First-principles data

| crystal | symmetry | case | experiment | theory | average volume per atom [Å³ per atom] |
|---|---|---|---|---|---|
| ThCSb | P4/nmm | - | - | r2SCAN+rVV10 | 24.7 |
| PbReO4I | R3 | - | - | r2SCAN+rVV10 | 25.0 |
| CaInSn2 | P4/mmm, No. 123 | - | - | r2SCAN meta-GGA | 26.3 |
| PdHg2 | P4/mmm | - | - | r2SCAN meta-GGA | 22.3 |
| CrGa4 | Im-3m | - | - | r2SCAN meta-GGA | 17.6 |
| YSiB | Pmmm, No. 47 | - | - | r2SCAN meta-GGA | 15.2 |
| K2Ca4USi4O16 | P-1, No. 2 | - | volume 14.45 Å³/atom (296 K, diffraction) | r2SCAN meta-GGA | 14.5 |
| MgTi4C2S | P6_3/mmc, No. 194 | - | - | r2SCAN meta-GGA | 14.0 |
| Na2HSI | R3m, No. 160 | - | - | HSE06+D3 | 21.7 |
| Ta3VRu2 | Cmmm | - | - | r2SCAN+rVV10 | 15.4 |
| La10Dy2Al3Sn | Pm | - | - | r2SCAN meta-GGA | 30.7 |
| La4Al | I4/m | - | - | r2SCAN meta-GGA | 31.8 |
| monoclinic magnesium tungstate | - | - | volume 11.00 Å³/atom (diffraction) | r2SCAN meta-GGA | 10.9 |
| Sc2B3H | Cmcm | - | - | r2SCAN meta-GGA | 9.8 |
| K2BiH | Cmcm, No. 63 | - | - | r2SCAN meta-GGA | 38.7 |
| LuScPt2 | Fm-3m | - | - | DFT (PBEsol) | 18.4 |
| C3N4 | I-42m | - | - | r2SCAN meta-GGA | 5.9 |
| CaMgPt | I4/mmm, No. 139 | - | - | DFT (PBEsol) | 21.6 |
| CoNiBe2 | P4/mmm, No. 123 | - | - | r2SCAN meta-GGA | 8.6 |
| potassium azide | R-3m, No. 166 | - | KN3 (I4/mcm): volume 16.62 Å³/atom (diffraction) | DFT (PBE) | 21.4 |
| La4CH2Br2 | R-3m, No. 166 | - | - | r2SCAN meta-GGA | 22.7 |
| LiScSe2 | P3m1, No. 156 | - | - | r2SCAN meta-GGA | 22.5 |
| LiHg3S3I | R3m, No. 160 | - | - | r2SCAN meta-GGA | 27.1 |
| ScZrB2C | R3m, No. 160 | - | - | r2SCAN meta-GGA | 11.4 |
| TlPbTe2F2 | P4mm, No. 99 | - | - | r2SCAN+rVV10 | 27.0 |
| alpha-MgPd3 | - | - | - | r2SCAN meta-GGA | 15.2 |
| SrBiAlO4 | Cm | - | - | r2SCAN meta-GGA | 12.7 |
| Rb3TaSe4 | Pnma, No. 62 | - | - | r2SCAN+rVV10 | 34.8 |
| PdAgH2 | R-3m, No. 166 | spin-unpolarized | - | r2SCAN meta-GGA | 10.1 |
| NaAlSeS | Pna2_1, No. 33 | - | - | r2SCAN+rVV10 | 24.3 |
| K2Th2P3F | R3m | - | - | r2SCAN meta-GGA | 28.4 |
| CrP3 | Pnma, No. 62 | spin-unpolarized | - | r2SCAN meta-GGA | 14.4 |